[MACE-MPA-0 (machine-learned potential)] Al3 In1 O6 (R3, no. 146), (10-10) in-plane biaxial strain of -0.75%: volume per atom = 10 Å³/atom
[PBEsol] TaVSe5 (Pmc21): volume per atom = 24 Å³/atom
[EAM (force field)] Al4 Ti3 W9 (C2, no. 5): volume per atom = 17 Å³/atom
[SevenNet-0 (machine-learned potential)] NaSbSe2 (R-3m): volume per atom = 27 Å³/atom
[PBE] Nb2 O5 (I4/mmm, no. 139): volume per atom = 19 Å³/atom; vs experimental value: Nb2 O5 (C2/c): volume 11.91 Å³/atom (diffraction)
[PBE] Ge1 O8 Si2 Zr1 (Imm2, no. 44): volume per atom = 10 Å³/atom
[PBEsol] O7 Pb3 Zr2 (I4/mmm, no. 139), at 6 gigapascals: volume per atom = 14 Å³/atom
[MACE-MPA-0 (machine-learned potential)] C1 Fe1 O3 (R-3c, no. 167), at 5 gigapascals: volume per atom = 10 Å³/atom; vs experimental value: C1 Fe1 O3 (R-3c) at ambient pressure: volume 9.76 Å³/atom (diffraction)
[PBE] HfZr3O8 (P-4m2): volume per atom = 11 Å³/atom
[r2SCAN] B1 HfN: volume per atom = 11 Å³/atom; vs experimental value: volume 11.53 Å³/atom (diffraction)
[PBE+U] Al4 Ba1 Ni1 O8 (Imm2, no. 44): volume per atom = 13 Å³/atom
[PBE] Al5 Cu5 Ru2 (R3, no. 146), (0001) in-plane biaxial strain of -1%: volume per atom = 13 Å³/atom
[SevenNet-0 (machine-learned potential)] Cd6Se5Te (P3m1): volume per atom = 31 Å³/atom
[PBE] Ga4 Pt1 (Fmmm, no. 69): volume per atom = 19 Å³/atom
[PBE] Co2 Fe1 Mn1 Ni4 (Pmm2, no. 25): volume per atom = 11 Å³/atom
[PBEsol] Al5 Mg2 (I4/mmm, no. 139), +1.2% [110] uniaxial strain: volume per atom = 18 Å³/atom